Cd5Se3Te2 (space group Imm2), +1.6% biaxial strain in the (010) plane; HSE; computed lowest direct band-gap energy E_dir: 1.282 eV; strain energy per atom: 3.690 meV atom⁻¹; average in-plane normal stress (+ tensile, − compressive): 1.174 GPa; vs measured: CdSe0.6Te0.4 (hexagonal, P63mc): band gap 1.55 eV (film, optical absorption)
monoclinic ordered Sn0.25Ge0.75O (space group Pm, #6); N12-SX; computed lowest direct band-gap energy E_dir: 2.466 eV
orthorhombic Sr3PbO4 (space group Amm2, #38), +4.5% biaxial strain in (100), no Poisson relaxation; HSE; computed lowest direct band-gap energy E_dir: 2.957 eV
rhombohedral Ra2AsI (space group R-3m, #166), -1% axial strain in the [11-20] direction; GGA-PBEsol; computed lowest direct band-gap energy E_dir: 1.099 eV